Computed values

Q: What does rev-vdW-DF2 give for β-molybdenum ditelluride?
A: The mean atomic volume is 25.5 Å^3/atom.
Experimentally, MoTe2 (P63/mmc) has a volume of 24.96 Å³/atom (diffraction).

Q: What does MACE-MPA-0 (machine-learned potential) give for cubic iron (space group Im-3m, cubic)?
A: The mean atomic volume is 11.9 Å^3/atom.
In the lab, it shows a volume of 11.78 Å³/atom (diffraction).